Simulation summary

* tetragonal Mo2B (I4/mcm), -0.5% uniaxial strain along [001]: PET-OMAD-S (machine-learned potential) strain-induced change in total energy 0.258 meV atom⁻¹, uniaxial stress σ (positive in tension) -1.402 GPa
* Hf5CrMn6 (Immm, orthorhombic): PBEsol (remark: doubtful) net magnetization 0.2 μ_B/atom
* MgIn2SnN4 (I-42m): PBEsol CBM effective mass 0.05 m_e
* 1T-TiS2 (P-3m1): LDA mean atomic volume 17 Å^3/atom [measured: volume 19.14 Å³/atom (diffraction)]
* Tm2O2Te (P-3m1): PBEsol mean atomic volume 18 Å^3/atom
* Ti3Ni4Ge2Si2 (Immm, orthorhombic), biaxial ε_∥ = +2%, (001) plane: WC mean density of states in a window of roughly ±0.4 eV centred on E_F 0.568 states/eV per atom
* V3In (P4/mmm): MACE-MPA-0 (machine-learned potential) elastic constant C44 53.25 GPa, Poisson's ratio (Hill) 0.334, longitudinal sound speed in the polycrystalline material 5.340 km/s, aggregate shear-wave velocity V_S 2.665 km/s, elastic Debye temperature θ_D 358.1 K
* rock-salt GeSe (Fm-3m), at 2 GPa: rev-vdW-DF2 Voigt–Reuss–Hill shear modulus 48.73 GPa, Young's modulus (Voigt–Reuss–Hill average) 118.0 GPa, elastic constant C11 191.5 GPa, elastic constant C12 6.22 GPa, elastic constant C44 30.74 GPa, Poisson's ratio (Hill) 0.211
* C10H22MnN4O16P4 (P-1): r²SCAN+rVV10+SOC largest atomic spin magnetic moment 4.583 μB, maximum absolute local orbital moment 0.001 μB
* IrTl2PO8 (Cmmm, orthorhombic): r2SCAN enthalpy of formation -1.0 eV per atom
* Co2Pt3Ni3 (Cm): r2SCAN net magnetization 0.9 μ_B/atom
* InAlB2Sb4 (I-42m): PBEsol bulk modulus B_0 67 GPa